Crystal	Space group	Case	Method	Remark	Calculated band-gap energy [eV]	measured
Ti₃S₃Se₂Te	P3m1, #156	on the lattice of Mo3S3Se2Te	HSE06+D3(BJ)	-	0.00	-
WFe₃Si₂	P4/mmm, #123	-	rev-vdW-DF2	-	0.00	-
Ge₃HfO₈	Cmmm, #65	-	hybrid DFT (HSE06)	-	3.86	-
In₂GaAlP₄	Pm, #6	-2% uniaxial strain along [010]	DFT (PBEsol)	-	0.89	unstrained Al0.25Ga0.25In0.5P (alloy, F-43m): band gap = 2.25 eV (disordered alloy, at direct-indirect crossover composition)
TiF	R-3m	-1% biaxial strain in the (0001) plane	DFT (r2SCAN)	-	0.00	-
TiOs₂Ge	Fm3̄m, #225	-	HISS	doubtful	0.98	-
Ta₅Rh	P4/mmm, #123	+1% biaxial strain in the (001) plane	HSE12	-	0.00	-
Ga₂S₂Te	Cc, #9	+3% uniaxial strain along [100]	evGW0@PBEsol	-	2.98	-
Ti₂CrN	P3̄m1, #164	on the lattice of Hf2CrN	DFT (PBEsol)	-	0.00	-
PdTeO₃	P2₁/m, #11	-0.5% biaxial strain in the (001) plane	GW (G0W0 from r2SCAN)	-	1.70	-
CeIrSi₃	I4mm, #107	on the lattice of LuIrSi3	PBEsol+U	-	0.00	unstrained CeIrSi3 (I4mm): band gap = 0 eV (a metal, no gap)
black P	Cmce	-0.75% uniaxial strain along [100]	DFT (LDA)	-	0.00	unstrained P (A17, Cmce): band gap = 0.3 eV
MnPd2In	Fm-3m	+1.5% biaxial strain in the (001) plane	hybrid DFT (HSE06)	-	0.00	-
RhPd2Sn	P4/mmm	on the lattice of RhNi2Sn	hybrid DFT (HSE06)	-	0.00	-
YIn₂AlN₄	I4̄, #82	on the lattice of ScIn2AlN4	hybrid DFT (HSE06)	-	2.47	-
anti-CdI2-type dititanium oxide	-	-2% uniaxial strain along [1-100]	PBEsol+DMFT	-	0.00	-
CaZn₄O₅	C2/m, #12	-	hybrid DFT (HSE06)	-	3.15	-
Mg2Pb2SnS5	R3m	-	HISS	-	0.91	-
SnGeSTe	R3m, #160	-	evGW0@r2SCAN	doubtful: the gap is so narrow that the bands may be crossed or inverted	0.10	-
BiBr3	C2/m	-	GW (G0W0 from HSE06)	-	4.22	-
sulfur (S)	Cmme, #67	-	BEEF-vdW	-	1.15	S (Fddd): band gap = 2.6 eV (300 K)
CsC2O2	C2/m	-	PBEsol+D3	-	2.67	-
wurtzite InAs	P63mc	-	GW (G0W0 from HSE06)	-	0.53	InAs (wurtzite, P63mc): band gap = 0.44 eV (nanostructure, 300 K, polarized photocurrent spectroscopy)
InGa₂AlSb₄	Amm2, #38	-3% biaxial strain in the (100) plane	B3LYP	-	1.01	-
zirconium disulfide (ZrS₂)	R3̄m, #166	-	v2-sregTM	-	0.96	ZrS2 (1T, P-3m1): band gap = 1.7 eV
SrPbZn₂O₂S₂	P3m1, #156	-	DFT (LDA)	-	2.16	-
NaTlSe₂	P6̄m2, #187	-	DFT (PBEsol)	-	0.00	-
MoPt₂Au₂	P3̄m1, #164	-	hybrid DFT (HSE06)	-	0.00	-
rubidium lead iodide (RbPbI₃)	Pnma, #62	-	hybrid DFT (HSE06)	-	3.11	-
TiMo2Al	F-43m	-	DFT (PBEsol)	-	0.00	-
Pb₃Sn₃SeS₅	Cm, #8	-0.75% biaxial strain in the (100) plane	mBJ	-	1.01	-
MnAsSe₄	P1̄, #2	-	HSEsol	-	0.00	-